Computed values

Within PBEsol, In4P2AsSb [P-4m2, tetragonal] (at 8 GPa) (remark: doubtful: the gap is so narrow that the bands may be inverted) is found to have an orientationally averaged effective hole mass (harmonic average) of 0.076 mₑ.
SnGeO4 [I41md, tetragonal] was studied in PBE, where its orientationally averaged effective hole mass (harmonic average) equals 1.436 mₑ.
Within WC, Mg4GeSiO8 [P3m1, trigonal] is found to have an orientationally averaged effective hole mass (harmonic average) of 3.690 mₑ.
Within PBEsol, Ge3CO8 [C2, monoclinic] (remark: doubtful) is found to have an orientationally averaged effective hole mass (harmonic average) of 2.984 mₑ.
Within SCAN, PbZrTe3 [P4mm] (remark: doubtful) is found to have an orientationally averaged effective hole mass (harmonic average) of 0.324 mₑ.
Within GLLB-SC, SnHfO4 [P-421m, tetragonal] is found to have an orientationally averaged effective hole mass (harmonic average) of 1.546 mₑ.
GaAl6BAs8 [P-42m, tetragonal] was studied in PBE, where its orientationally averaged effective hole mass (harmonic average) equals 0.198 mₑ.
Ga3Al3P5As [Pmm2, orthorhombic] was studied in LAK, where its orientationally averaged effective hole mass (harmonic average) equals 0.329 mₑ.
Within PBE, zinc aluminate spinel (-3% biaxial strain in the (001) plane) is found to have an orientationally averaged effective hole mass (harmonic average) of 1.193 mₑ, an E_strain of 15.74 meV/atom and an average in-plane stress (tensile positive) of -8.636 GPa.
rock-salt magnesium oxide was studied in PW91, where its orientationally averaged effective hole mass (harmonic average) equals 0.868 mₑ.
Within PBE, InSnBr3 [Pnma, orthorhombic] is found to have an orientationally averaged effective hole mass (harmonic average) of 0.730 mₑ.
Within PBEsol, MgCd3ZnTe5 [Cm, monoclinic] (+2% biaxial strain in the (001) plane) is found to have an orientationally averaged effective hole mass (harmonic average) of 0.200 mₑ, an E_strain of 4.061 meV/atom and an average in-plane stress (tensile positive) of 1.039 GPa.
ZrSi2O6 [C222] (+1.2% biaxial strain in the (001) plane) was studied in r2SCAN (remark: doubtful), where its orientationally averaged effective hole mass (harmonic average) equals 1.938 mₑ.
When AgCrS2 (R3m) is measured, the ordered moment is 2.66 μB (for Cr, 1.5 K, neutron powder diffraction). AgCrS2 [R-3m] was studied in PBEsol, where its orientationally averaged effective hole mass (harmonic average) equals 2.234 mₑ and its maximum local spin moment equals 2.779 μB.
Within PBEsol+D3(BJ), chlorine trifluoride [Cmc21, orthorhombic] is found to have an orientationally averaged effective hole mass (harmonic average) of 3.578 mₑ.
MgZn4S4Se [R3m] (+1.5% uniaxial strain along [0001]) was studied in PBEsol (remark: doubtful: the cell isn't fully relaxed), where its orientationally averaged effective hole mass (harmonic average) equals 0.515 mₑ, its E_strain equals 1.464 meV/atom and its applied uniaxial stress (σ > 0 for tension) equals 1.702 GPa.
Within PBE, monoclinic zirconia [P21/c, monoclinic] (remark: doubtful) is found to have an orientationally averaged effective hole mass (harmonic average) of 2.507 mₑ.
Within revTPSS, LaScB2S6 [R-3, rhombohedral] (on the lattice of LuScB2S6) (remark: doubtful: the result may have an error that comes from the set-up or the analysis) is found to have an orientationally averaged effective hole mass (harmonic average) of 0.616 mₑ.
TiSiN2O [Cm, monoclinic] was studied in PBE, where its orientationally averaged effective hole mass (harmonic average) equals 1.400 mₑ.
lithium indium telluride [I-42d, tetragonal] (on the lattice of LiGaTe2) was studied in PBEsol, where its orientationally averaged effective hole mass (harmonic average) equals 0.315 mₑ, its polycrystalline shear modulus in the Voigt-Reuss-Hill approximation equals 8.63 GPa, its Young's modulus (Voigt–Reuss–Hill average) equals 24.16 GPa, its C11 equals 48.49 GPa and its C12 equals 32.87 GPa.
In4AlP5 [R3m] was studied in PBE, where its orientationally averaged effective hole mass (harmonic average) equals 0.161 mₑ.
Within GLLB-SC, half-Heusler TaFeSb (+0.5% biaxial strain in the (001) plane) is found to have an orientationally averaged effective hole mass (harmonic average) of 1.014 mₑ.
Within r2SCAN, AgCuCl2 [R-3m, rhombohedral] is found to have an orientationally averaged effective hole mass (harmonic average) of 0.998 mₑ.
KScSn2O6 [Amm2, orthorhombic] was studied in PBE, where its orientationally averaged effective hole mass (harmonic average) equals 1.633 mₑ.